Formula  Symmetry  Case  Functional  Volume [Å³/atom]  experiment
ScVO4  P2/c  at 3 GPa  PET-OMat-S (machine-learned potential)  10.5  ScVO4 (I41/amd) at ambient pressure: volume 11.79 Å³/atom (296 K, diffraction)
MgSn5  Cmmm  -  PBEsol  25.5  -
AlCW2  P63/mmc  -0.75% (10-10) biaxial strain  r2SCAN+D3(BJ)  12.8  -
Al2Pd2Sc  C2/m  -  r2SCAN  16.8  -
Ag2GeSiSr  Fmm2  -  PBEsol  20.2  -
Al2MgSe4  I-42m  -  LDA  24.0  -
B19 AuTi  -  -  r2SCAN  16.9  AuTi (Pm-3m): volume 17.23 Å³/atom (diffraction)
B4V3Zr  Pmm2  -  PET-OMat-S (machine-learned potential)  10.3  -
Ca2PF  Pmmn  +1% biaxial strain in the (001) plane  MS1  22.0  -
D019 AlTi3  -  -  PBEsol  16.1  volume 16.72 Å³/atom (300 K, diffraction)
F6PbTa  R-3  -  PBEsol  19.3  -
BaBi2Mn2  I4/mmm  pressure: 2 GPa  r2SCAN  28.6  -
AgBaP  Cmcm  -  r2SCAN+rVV10  25.7  AgBaP (P63/mmc): volume 25.76 Å³/atom (diffraction)
TiMoSSe3  P3m1  +1.6% biaxial strain in the (0001) plane  vdW-DF3-opt2  20.8  -
NiIn2S4  C2/m  -  r2SCAN+rVV10  22.3  -
AsO6SbSc2  R3m  +1.6% (10-10) biaxial strain  r2SCAN-L  15.0  -
CuGa2Pd  Fm-3m  -  rSCAN  13.9  -
BeS4Zn3  P-43m  -  BEEF-vdW  18.9  -
FeV3  Pm-3n  -1.5% (001) biaxial strain  PET-OMat-S (machine-learned potential)  12.3  -
Ag2SrSnCl6  R3  -  PBEsol  26.6  -
BeMg3N2O  P4/mmm  -  MS1  10.2  -
CaGe2Se4Sr  P2/m  -1.2% (001) biaxial strain  optB88-vdW  25.7  -
InB5P4As2  P3m1  -  r2SCAN  14.6  -
LiNbO3-type O3SnZn  R3c  +1% (11-20) biaxial strain  r2SCAN  11.4  -
As3Be4Rb  P4/mmm  -  PBEsol  17.6  -
CdSe  P3121  -  PBEsol  24.9  CdSe (P63mc): volume 28.05 Å³/atom (diffraction)
ClHKNaO  Pm  -  r2SCAN  18.1  -
ZrTi2N3  P4/mmm  -  r2SCAN+rVV10  10.4  -
CdHgZn2S4  P-42m  -  SOGGA  21.8  -
MgO3Sn  P21/m  uniaxial strain ∥ [010]: -0.8%  PET-OMat-S (machine-learned potential)  13.6  -
Al2BGaSb4  R3m  -  r2SCAN+SOC  26.5  -
AsGa2In2P2Sb  P2  -  r2SCAN  25.7  -